DFT results

NiBr2 (#166) by PET-OMat-S+D3(BJ) (machine-learned potential) -> mean atomic volume 22.9 A^3/atom; vs experiment: volume = 24.21 Å³/atom (diffraction)
La3YGe2I4 (#6) by PBE+D3(BJ) -> mean atomic volume 35.3 A^3/atom
TaNbO5 (#26) by DFT (PBE) (remark: doubtful: it includes the strain energy of another functional's geometry) -> formation energy from the elements -2.68 eV atom⁻¹
ThRhAl (#157), neutral interstitial boron atom, 27 atoms per supercell, pure elements as reference by DFT (PBEsol) -> formation energy 1.31 eV
ScRuB (#157), neutral scandium-site vacancy, 27-atom supercell by DFT (PBEsol) -> avg. 1NN radial relaxation around the defect (+ outward, − inward) -0.087 Å, largest host-atom relaxation distance 0.230 Å
B4 MgSe(11-20) slab, 4.2 Å slab by PET-OMat-S+D3(BJ) (machine-learned potential) -> γ_surf 0.55 J/m2
NbS2Cl2 (C2/m), sheet, 1 layer by PBE0@PBE -> calculated bandgap 3.28 eV; vs experiment: bulk NbS2Cl2 (C2/m): band gap = 1.89 eV (single crystal, 298 K, indirect, optical absorption)
WHfO4 (#47) by PET-MAD-S 1.6 (machine-learned potential) -> B0 248 GPa
PbC2O4 (#2), nanosheet, 1-layer by DFT (PBE) -> IP 5.84 eV
HfZrSi2O8 (I-4m2), Fe substituting for Si (site 2 of 2), 25% Fe by PBE0 (remark: doubtful) -> calculated largest eigenvalue gap in the neighborhood of the Fermi level 2.686 eV
TiSn2S3Se3 (#156), bismuth on the tin site (site 2 of 2), on 1 of 8 sublattice sites by r²SCAN+D3(BJ) (remark: doubtful: it includes the strain energy of another functional's geometry) -> substitutional energy 1.40 eV
BiTeI (#156), nanosheet, 1-layer by r²SCAN+SOC (remark: doubtful) -> conduction band minimum below the vacuum level 5.09 eV